1. Y2FePt3Si4 in C222, Lu dopant on an Y site, 1 out of 6: MACE-MPA-0 (machine-learned potential) energy of substitution 0.3 eV
2. Ba3NiO4 in R-3c: PBEsol+DMFT largest paramagnetic-state d-shell local moment at long times 1.877 μ_B, largest equal-time local magnetic moment of any d shell 1.922 μ_B
3. 1T-hafnium ditelluride: r²SCAN+rVV10 DOS within ~0.4 eV of EF 0.206 states/eV per atom
4. Cs2RbMnO4(100) surface in Imm2, d_slab = 15.7 Å: GAM maximum local spin moment 1.812 μ_B
5. VPtS4 in C2/m: rVV10 E_form -0.7 eV/atom
6. K2B2S7 in P-1, Ba dopant on a K site, 1 out of 8: r²SCAN+D4 total spin moment per cell 1 μ_B, maximum local spin moment 0.244 μ_B
7. ZrCoZnIn in F-43m, neutral Zn antisite on the Zr site, 32-atom supercell, elemental reference states: r2SCAN E_f 1.2 eV
8. Ir2NiGe4 in C2/m: PBEsol bulk modulus K 128 GPa
9. HfWTi2O8 in Cmmm, neutral O vacancy (next to 2 Ti and 1 W), 24-atom cell: HSE06 DOS within ~0.4 eV of EF 0.221 states/eV per atom
10. AgPd5Cd2 in I4/mmm: OFR2 (remark: doubtful: it includes the strain energy of another functional's geometry) E_form -0.2 eV/atom
11. cubic perovskite strontium metasilicate: HSE06 computed widest gap in the density of states around EF 4.697 eV, computed E_LUMO − E_HOMO 4.697 eV
12. FePt3 in P63/mmc, (10-11) surface, 9.7 Å film: PBEsol γ_surf 2.1 J m⁻²
13. SrMgIrGe2 in I-4m2, Si substituting for Ge, 1 in 10: HSE06 energy of substitution -0.1 eV
14. LuPdAs in P31m, neutral Pd antisite on the Lu site, 27-atom supercell, elemental reference states: AM05 (remark: doubtful: it includes the strain energy of another functional's geometry) E_f 3.0 eV
15. K2CaMgAs2 in P-4m2, Si dopant on an As site, 1 out of 8: r2SCAN (remark: doubtful) maximum local spin moment 0.453 μ_B
16. delafossite copper gallium oxide, Pd dopant on a Cu site, 7.69% Pd-doped: HSE06 (remark: doubtful) computed widest gap in the density of states around EF 1.303 eV [experiment: undoped CuGaO2 (R-3m): band gap 2.55 eV (powder, optical absorption)]